Formula; Space group; Case; Functional; Volume [Å³ per atom]; experiment
BaSrCaS3; C2/m; -; MACE-MPA-0+D3(BJ) (machine-learned potential); 27; -
Li3Tl; Fm-3m; at 1.5 GPa; HSE06; 17; Li3Tl (Fm-3m) at ambient pressure: volume 18.55 Å³/atom (diffraction)